Simulation summary

Compound; Symmetry; Case; Method; Remark; Result; experiment
CaScSe2; P4/mmm; Na substituting for Ca, 1 in 8; SCAN+rVV10; -; density of states N(E) averaged over approximately EF ± 0.4 eV 0.411 states/eV per atom; -
ScAl₂N₃ (scandium aluminum nitride); P3m1; -; DSH; -; "calculated maximum gap around the Fermi energy 5.040 eV; calculated energy of the lowest unoccupied state relative to the highest occupied state 5.040 eV"; -
VRh2Ga; I4/mmm; Fe substituting for Rh, 1 in 16; r²SCAN; -; "lattice parameter a 3.959 Å; unit-cell edge length c 6.898 Å; average of the 12 shortest interatomic distances from the doping site 2.666 Å; change in cell volume per atom -0.465 %"; -
Fe-Pd-Cu compound FePd₆Cu₂; Fmmm; -; EAM (force field); -; bulk modulus 172 GPa; -
TiMoAl2; Imm2; (010) surface, 10.5 Å film; HSE06; -; work function Φ 4.3 eV; -
Mg6Ga5Al; Immm; neutral Ga vacancy (site 1 of 3), 36-atom cell; PBEsol; -; density of states N(E) averaged over approximately EF ± 0.4 eV 0.366 states/eV per atom; -
Cu₂ZnO₄ (copper zinc oxide); R3m; neutral Cu vacancy defect (Vac_Cu) (6-fold site), 28-atom host supercell, chemical potentials taken from the elemental phases; HSE06; doubtful: it includes the strain energy of another functional's geometry; formation enthalpy 4.4 eV; -
Gd-Cu-Ga compound GdCuGa₃; I4mm; (100) surface plane, d_slab = 4.1 Å; HSE12; doubtful: it includes the strain energy of another functional's geometry; surface energy 1.2 J m-2; -
ZrNbGa; I4/mmm; Al substituting for Ga, 1 in 10; PBEsol; -; ΔE_sub 0.6 eV; -
Ti₆N₂O; P3̄1m; Bi at the Ti position (Bi_Ti), 5.56% Bi doping; r²SCAN; -; "lattice parameter a 5.186 Å; unit-cell edge length c 4.897 Å; average of the 3 shortest interatomic distances from the doping site 2.604 Å; change in cell volume per atom 3.401 %"; -
Ba4Zn3F14; P-62m; -; HSE06+BSE; -; "binding energy E_bind of the lowest momentum-direct exciton 1.689 eV; lowest bright exciton energy 6.216 eV; refractive index at λ = 589 nm from the Bethe–Salpeter equation 1.591"; -
Cr-Ir-Rh compound CrIr₂Rh; Ama2; (010) surface plane, d_slab = 9.3 Å; PBEsol; -; "density of states N(E) averaged over approximately EF ± 0.2 eV 1.175 states/eV per atom; spin polarization near EF 34.04 %; largest single-site spin moment (m_max) 1.155 Bohr magnetons"; -
Mg₂SiO₄ (magnesium orthosilicate); Fddd; -; HSE06; -; atomic volume 10 Å³ per atom; Mg2SiO4 (Pnma): volume = 10.37 Å³/atom (295 K, diffraction)
AgBC₄N₄ (silver tetracyanoborate); P4̄3m; Lu at the Ag position (Lu_Ag), on 1 of 4 sublattice sites; r²SCAN+D3(BJ); doubtful: differences from other cells or methods may come from unequal k-meshes, smearings or other settings; largest single-site spin moment (m_max) 0.214 Bohr magnetons; -
Co-Fe-Al-In compound Co₆Fe₃AlIn₂; Immm; -; MACE-MPA-0 (machine-learned potential); -; formation energy from the elements -0.1 eV atom⁻¹; -
V₆Ga₂C (vanadium gallium carbide); I4/mmm; (101) surface plane, d_slab = 17.6 Å; PBEsol; -; work function Φ 4.4 eV; -